First-principles data

compound & space group & system & theory & remark & result & experiment \\
\hline
orthorhombic Ti$_5$Ir & Cmmm & - & r²SCAN & - & density 7.379 g/cm³; mean distance to the nearest neighbour 2.688 Å; lattice constant a 4.497 Å; lattice constant b 13.97 Å; lattice constant c 3.091 Å; mean distance from the Ir site to its 8 nearest neighbours 2.681 Å & - \\
triclinic Ta$_3$CrMo$_2$Co$_3$Pt$_3$ & P$\bar{1}$ & - & DFT-LDA & - & density of states within about 0.4 eV of the Fermi level 0.852 states/eV per atom; spin polarisation near the Fermi level 1.90 %; largest spin moment on one atom 0.346 μB & - \\
tetragonal ordered K$_2$Te$_{0.5}$Se$_{0.5}$ & P4/mmm & at the lattice parameters of Rb$_4$TeSe & vdW-DF-cx & without LO-TO splitting & highest zone-center phonon frequency 137 cm-1 & - \\
4H-tin(IV) sulfide & - & - & HISS+SOC & - & calculated smallest direct gap 2.402 eV & SnS2 (CdI2 type (C6), P-3m1): smallest direct gap 2.88 eV (direct transition, optical absorption) \\
monoclinic BaY$_2$O$_3$ & C2/m & - & SevenNet-0 (machine-learned potential) & - & bulk modulus 92 GPa & - \\
monoclinic ZrSnSi$_2$CGe$_3$ & Cm & - & HSE & - & lowest optical phonon at the zone centre (negative if imaginary) 52.54 cm⁻¹ & - \\
trigonal LiInAs & P$\bar{3}$m1 & - & r²SCAN & - & formation energy -0.58 eV/atom & - \\
tetragonal V$_8$Pd & I4/mmm & at 1.5 GPa & GGA-PBEsol & - & volume 13.0 Å³/atom & - \\
monoclinic Hf$_3$Zn$_2$CdGa$_6$ & C2/m & - & r²SCAN & - & density of states within about 0.4 eV of the Fermi level 0.269 states/eV per atom; highest zone-centre vibration of the computed cell 213.7 cm⁻¹; energy of mixing from HfZnGa2 and HfCdGa2 in the P4/mmm structure 9.926 meV/atom & - \\
monoclinic gallium orthovanadate (GaVO$_4$) & P2/c & - & HSE & - & calculated band gap 2.91 eV & - \\
trigonal dicesium plutonium hexachloride (Cs$_2$PuCl$_6$) & P$\bar{3}$m1 & (11$\bar{2}$0)-plane biaxial strain: +0.8% & PET-OMat-S (machine-learned potential) & - & energy relative to the unstrained cell 0.228 meV/atom; mean in-plane stress, positive in tension 0.128 GPa & - \\
monoclinic dilithium peroxide (LiO) & C2/m & at 6 GPa & DD-r2SCANH & - & calculated band gap 7.25 eV & LiO (P63/mmc) at ambient pressure: optical gap 3.0 eV (powder, 295 K, UV/Vis diffuse reflectance) \\
cubic MgYPdAg & F$\bar{4}$3m & - & PET-OMAD-S (machine-learned potential) & without LO-TO splitting & highest zone-center phonon frequency 221 cm-1 & - \\
rhombohedral Y$_6$MoO$_{12}$ & R$\bar{3}$ & +4.5% [11$\bar{2}$0]/[1$\bar{1}$00] shear strain & r²SCAN & without LO-TO splitting & highest zone-center phonon frequency 765 cm-1 & - \\
orthorhombic ordered Hg$_{0.5}$Cd$_{0.5}$Se & Pmc2$_1$ & - & B3PW91 & - & calculated smallest direct gap 0.953 eV & - \\
monoclinic arsenic(III) selenide (As$_2$Se$_3$) & C2/m & - & MACE-MPA-0+D3(BJ) (machine-learned potential) & without LO-TO splitting & highest zone-center phonon frequency 241 cm-1 & - \\
trigonal Ag$_2$NaTa$_3$O$_9$ & P$\bar{3}$m1 & - & MACE-MPA-0+D3(BJ) (machine-learned potential) & - & lowest optical phonon at the zone centre (negative if imaginary) -50.39 cm⁻¹ & - \\
tetragonal BaClBr & P4/nmm & - & r²SCAN & - & volume 35.6 Å³/atom & - \\
tetragonal MgCd$_2$Hg$_2$Se$_5$ & I$\bar{4}$m2 & -1.2% axial strain in the [110] direction & MACE-MPA-0 (machine-learned potential) & without LO-TO splitting & highest zone-center phonon frequency 272 cm-1 & - \\
monoclinic PbP$_2$O$_6$ & C2/m & - & GGA-PBEsol & - & formation energy -1.87 eV/atom & - \\
hexagonal Ti$_2$Sn & P6$_3$/mmc & at 12 GPa & PBEsol+SOC & doubtful: the average over energy may be far from the value at the Fermi level itself, and can even change the other way & density of states within about 0.2 eV of the Fermi level 0.539 states/eV per atom & - \\
orthorhombic NbW$_3$ & Immm & at 4 GPa & rev-vdW-DF2 & - & density of states within about 0.2 eV of the Fermi level 0.392 states/eV per atom; mean Fermi velocity 7.875 10⁵ m/s & - \\
ScPtNiZn & I-4m2 & - & MACE-MPA-0 (machine-learned potential) & - & lowest optical phonon at the zone centre (negative if imaginary) 119.3 cm⁻¹ & - \\
cubic W$_2$CrFe & Fm$\bar{3}$m & - & GGA-PBEsol & - & bulk modulus 289 GPa & - \\